Formula; Symmetry; System; expt.; Theory; Remark; Volume [Å³ per atom]
YGaBr6; Fm-3m; -; -; DFT (PBEsol); -; 36.6
Mo2 S1 Se3; P3m1; -; -; rev-vdW-DF2; -; 19.8
Nb2 O8 V1 W1; Cmmm; -; -; r2SCAN meta-GGA; not the ground state; 11.3
Ge3 Se2 Sn2 Te3; Imm2; -1.5% [001] uniaxial strain; -; r2SCAN meta-GGA; -; 28.0
Fe4 Ga1 Hf5; P4/mmm; -; -; r2SCAN meta-GGA; doubtful; 16.1
YHfFe2CGe2; Cm; -; -; r2SCAN meta-GGA; -; 14.8
CaPt2ZnGa; P4/nmm; -; -; DFT (PBEsol); -; 18.1
YbPd5Al2; I4/mmm; -; -; DFT (PBEsol); -; 15.3
Ta2Mn3Al; P4/mmm; -2.4% biaxial strain in the (110) plane; -; rMS-RPBEl; -; 13.2
Os1 Pt3 Si4 Y2; P-4m2; -; -; DFT (PBEsol); -; 16.7
HgMgSeTe; P3m1; -; -; SOGGA; -; 30.5
Ba1 Cd1 O2; P3_121; -; Ba1 Cd1 O2 (Pnma): volume 16.86 Å³/atom (diffraction); HSE06 hybrid DFT; -; 19.7
Co1 Pd2 Pt1 Si5; P3m1; -; -; HSE06 hybrid DFT; -; 15.1
Cr1 Cs1 O6 S1; P312; parallel spin alignment; -; DFT-LDA; -; 13.8
Al2 Ba1 O6 Zr1; I-42m; -; -; DFT (PBEsol); -; 10.7
Al1 O3 Si1; P-31m; -; -; SevenNet-l3i5+D3(BJ) (machine-learned potential); -; 11.0
Ba1 F6 Os1; R-3m; at 2.5 gigapascals; -; HSE06 hybrid DFT; -; 14.5
β-tellurium(IV) oxide; -; at 4 gigapascals; TeO2 (Pbca) at ambient pressure: volume 15.36 Å³/atom (diffraction); rev-vdW-DF2; -; 14.1
As2 B1 Ga1; P-4m2; -; -; optB88-vdW; -; 18.9
1T-titanium disulphide; -; -; volume 18.96 Å³/atom (diffraction); rev-vdW-DF2; -; 18.7
D019 Fe3Ga; P63/mmc; -1.5% biaxial strain in the (0001) plane; unstrained Fe3Ga (Pm-3m): volume 12.45 Å³/atom (diffraction); GAM; -; 12.3
Cs2RbRhO6; Fm-3m; -; -; rev-vdW-DF2; -; 19.0
S3 Se5 Zr4; Pm; -; -; rVV10; -; 25.4
VGe2; P6222; +1% biaxial strain in the (0001) plane; -; MACE-MPA-0 (machine-learned potential); -; 14.8